[r2SCAN] K2HF in P4/mmm, +2% biaxial strain in the (110) plane: average electron effective mass = 0.75 mₑ
[Stillinger-Weber (force field)] wurtzite cadmium telluride: atomic volume = 34.0 Å^3/atom; vs experimental value: CdTe (F-43m): volume 34.01 Å³/atom (diffraction)
[LDA] VMoSSeTe2 in P3m1, at 0.5 GPa: net spin moment = 0.11 μB/atom
[AM05] ordered Zr0.4Ti0.6N in R-3m, (0001)-plane biaxial strain: +1%: atomic volume = 10.5 Å^3/atom
[r2SCAN+rVV10] PbSnSe3, atomically thin sheet (remark: doubtful): work function φ = 6.07 eV
[PBEsol] MnFe2CoNi8 in Pmm2: DOS within ~0.4 eV of EF = 0.849 states/eV per atom, spin polarisation in the vicinity of the Fermi level = -37.12 %, maximum atom-resolved spin moment = 3.154 μB
[SevenNet-l3i5 (machine-learned potential)] ZrMoN2 in R-3m: atomic volume = 11.4 Å^3/atom
[PET-MAD-S 1.6 (machine-learned potential)] NaAgCl2 in P4/mmm (remark: without LO-TO splitting): highest Γ-point phonon frequency = 196 cm^-1
[PBEsol] ordered Al0.25Ga0.75P in P-43m, (001)-plane biaxial strain: -1.2%: theoretical band-gap energy = 1.36 eV
[PBE+D3(BJ)] WZrS2Te2 in Pm, uniaxial strain ε = +0.8% along [010]: DOS within ~0.4 eV of EF = 0.326 states/eV per atom, energy difference ΔE with respect to the unstrained lattice = 0.443 meV/atom, σ (uniaxial, tension positive) = 0.806 GPa
[WC] RuPbGeTaO6 in F-43m: atomic volume = 12.4 Å^3/atom
[HSEsol] TiSi2O6 in C2, (001)-plane biaxial strain: +0.75%: theoretical lowest direct band-gap energy E_dir = 5.934 eV
[PBE+U] BaCo2O3 in Cmmm: maximum atom-resolved spin moment = 2.560 μB
[r2SCAN] Ca2VRuO6 in P2_1/c: net spin moment = 0.21 μB/atom
[PBEsol] SiO2 in P6222, +0.5% biaxial strain in the (0001) plane: lattice strain Δd/d0 of the (0001) planes = -0.604 %
[WC] ordered InGa0.5Al0.5O3 in P-6m2: hole effective mass mh* harmonically averaged over directions = 1.768 mₑ